DFT results

Ga6Ti18CsC9O6 in P-31m, no. 162 was studied in r²SCAN, where its shear modulus equals 54 GPa and its Young's modulus equals 139 GPa.

A (1 0 0)-oriented surface of inverse perovskite Ba3GeO in Pnma, no. 62 was studied in r²SCAN, where its surface energy equals 0.46 J/m².

Within r²SCAN, cubic strontium fluoride in Fm-3m, no. 225 is found to have a density of 4.30 g/cm³, an energy above competing phases of -872 meV/atom and a cohesive energy of 5.42 eV/atom. Experimentally, it has a density of 4.24 g/cm³ (fluorite) and a cohesive energy of 5.28 eV per atom (heats of formation).

Within r²SCAN+rVV10, Zn9Se8Cl2 in Pm, no. 6 is found to have a bulk modulus of 47 GPa.

Rb3Li2CuSb2 in R-3m was studied in r²SCAN+rVV10, where its volume equals 30.0 Å³ per atom.

BeGeSb2 in I-42d, no. 122 was studied in the study of doping limits (r²SCAN+rVV10, against HSE06's band edges), where its n-type doping limit below the conduction-band bottom equals 0.01 eV and its p-type doping limit above the valence-band top equals -0.41 eV.

Within r²SCAN, Al3Mo4B4 in Immm, no. 71 is found to have a bulk modulus of 227 GPa.

Sn4As3 in R-3m, no. 166 was studied in r²SCAN+rVV10, where its volume equals 24.9 Å³ per atom. Experiment gives it a volume of 24.76 Å³/atom (diffraction).

Ru6Ti3ScSi2 in Immm, no. 71 was studied in r²SCAN, where its bulk modulus equals 233 GPa.

SnHgCu2Te2Se2 in C2, no. 5 was studied in r²SCAN+rVV10, where its net moment equals 0.00 μB per atom.

Within band alignment in G0W0 (on r²SCAN's bands), the (11-20) surface of Ca3WO6 in R3 (against: GaN) (remark: about 0.4 eV less on a face of like energy) is found to have a barrier for holes from GaN by G0W0 of 0.86 eV and a limiting barrier from GaN by G0W0 of 0.86 eV.

ordered In0.25Ga0.75Te in Pm, no. 6 was studied in the study of doping limits (r²SCAN+rVV10, against HSE06's band edges), where its p-type doping limit above the valence-band top equals -0.46 eV and its n-type doping limit below the conduction-band bottom equals 0.12 eV.

InTi36MgSi16N18 in Amm2, no. 38 was studied in r²SCAN, where its shear modulus equals 122 GPa and its Young's modulus equals 301 GPa.

Within r²SCAN+rVV10, SnCd30Se22S10 in Cm, no. 8 is found to have an energy of formation of -0.71 eV per atom.

NiSc2As in Pmc21, no. 26 was studied in r²SCAN, where its energy of formation equals -0.99 eV per atom.

α-disodium disulfide was studied in the study of doping limits (r²SCAN+rVV10, against HSE06's band edges), where its p-type doping limit above the valence-band top equals -0.60 eV and its n-type doping limit below the conduction-band bottom equals 0.18 eV.